First-principles data

SrEuCa2Mg2P2As2 in Cm, 1/1 SL
functional: MACE-MPA-0 (machine-learned potential)
B0: 47 GPa

SbP5 in Cm
functional: PET-OMAD-S (machine-learned potential)
formation energy: 0.07 eV/atom

ZnCd5Se2Te4 in P3m1
functional: hybrid DFT (HSE06)
calculated energy gap: 1.21 eV

CsGdS2 in R-3m
functional: DFT (PBEsol)
mean atomic volume: 28.6 Å³ per atom
measured: volume 29.41 Å³/atom (293 K, diffraction)

V2Ru4ZnSi in P4/nmm, 2/2 SL
functional: DFT (r2SCAN)
theoretical density: 9.533 g/cm^3
average distance from each atom to its closest neighbor: 2.529 Å
unit-cell parameter a: 4.186 Å
unit cell dimension c: 11.92 Å
average bond length from Si to its 8 closest atoms: 2.547 Å
average bond length from Zn to its 8 closest atoms: 2.592 Å

CsRbMg2Sb2 in P4mm
functional: r2SCAN+rVV10
mean atomic volume: 34.9 Å³ per atom

RbGdSeS in P2/m
functional: DFT (PBEsol)
average bond length from Rb to its 6 closest atoms: 3.355 Å

Zr2HfGeO8 in I-4, 1/1 SL
functional: DFT (PBEsol)
mean atomic volume: 10.8 Å³ per atom

SmScAs2 in R-3m
functional: PET-OMat-S (machine-learned potential)
formation energy: -1.42 eV/atom

PtAuAg2 in P-3m1, 3/3 SL
functional: MACE-MPA-0 (machine-learned potential)
formation energy: -0.03 eV/atom

Cs3CuAgI in Pmma, 2/2 SL
functional: DFT (r2SCAN)
theoretical density: 4.287 g/cm^3
average distance from each atom to its closest neighbor: 3.570 Å
unit-cell parameter a: 6.476 Å
lattice parameter b: 12.93 Å
unit cell dimension c: 12.90 Å
average Cu nearest-neighbor distance: 2.484 Å

AgAu in P4/mmm, 3/3 SL
functional: DFT (r2SCAN)
theoretical density: 14.38 g/cm^3